First-principles data

Ga6InAs7 (R3m) was studied in r2SCAN, where its formation energy equals -0.43 eV per atom.
Within SCAN, ReCs3H6 (Fm-3m) (remark: doubtful: it includes the strain energy of another functional's geometry) is found to have a formation energy of -0.10 eV per atom.
Within r2SCAN, Mn2MoB4 (Immm) is found to have a formation energy of -0.45 eV per atom.
Within r2SCAN, SnAg8 (I4/mmm) is found to have a formation energy of 0.01 eV per atom.
Within optB88-vdW, SnAlAgTe4 (I-4) (remark: doubtful: it includes the strain energy of another functional's geometry) is found to have a formation energy of -0.26 eV per atom.
Within r2SCAN+D3(BJ)-ATM, Ti3B2O (C2/c) is found to have a formation energy of -1.40 eV per atom.
Within r2SCAN, HfBi2 (Pnma) is found to have a formation energy of -0.12 eV per atom.
Within r2SCAN, CuBa2H6 (I4/mmm) is found to have a formation energy of -0.40 eV per atom.
Pt3V (Pm-3m) was studied in vdW-DF-C09, where its formation energy equals -0.45 eV per atom. Experimentally, Pt3V (I4/mmm) has a formation enthalpy of -110 kJ/mol (direct synthesis calorimetry at 1473 K).
Within HSE06, PdPtFe6 (P-6m2) (remark: doubtful: it includes the strain energy of another functional's geometry) is found to have a formation energy of -0.19 eV per atom.
Ni2PdAsTe (P21/m) was studied in HSE06 (remark: doubtful: it includes the strain energy of another functional's geometry), where its formation energy equals -0.36 eV per atom.
Within MS-B86bl, Ag2SiTe3 (Imm2) is found to have a formation energy of -0.05 eV per atom.
Within SevenNet-l3i5 (machine-learned potential), ZnCu2GeS2Te2 (C2) is found to have a formation energy of -0.30 eV per atom.
Within r2SCAN, Ca2Si3O8 (C2/m) is found to have a formation energy of -3.09 eV per atom.
ZnCuO2 (P3m1) was studied in LDA (remark: doubtful: it includes the strain energy of another functional's geometry), where its formation energy equals -1.11 eV per atom.
Within MACE-MPA-0 (machine-learned potential), Sn2ZnCdRb4 (C2/m) is found to have a formation energy of -0.16 eV per atom.
Within HSE06, In3ZnAsSe4 (P1) is found to have a formation energy of -0.65 eV per atom.
Ga4CoIrSc2 (Amm2) was studied in LDA (remark: doubtful: it includes the strain energy of another functional's geometry), where its formation energy equals -0.67 eV per atom.
stibivanite (Sb2VO5) (C2/c) (spins ferromagnetic) was studied in vdW-DF, where its formation energy equals -1.79 eV per atom.
Cu3AsSe4 (P-43m) was studied in HSE06, where its formation energy equals -0.22 eV per atom. Measurements on Cu3AsSe4 (I-42m) find a formation enthalpy of -146.3 kJ/mol (powder, 298 K, EMF).
Within r2SCAN, CuRu3Ta8 (P4/mmm) is found to have a formation energy of -0.21 eV per atom.
Cu2Y2Li (P4/mbm) was studied in HSE06 (remark: doubtful: it includes the strain energy of another functional's geometry), where its formation energy equals -0.15 eV per atom.
Within rev-vdW-DF2, Mo3TaSe8 (Imm2) is found to have a formation energy of -0.71 eV per atom.
MoTaHf2S8 (P3m1) was studied in HSE06 (remark: doubtful: it includes the strain energy of another functional's geometry), where its formation energy equals -1.23 eV per atom.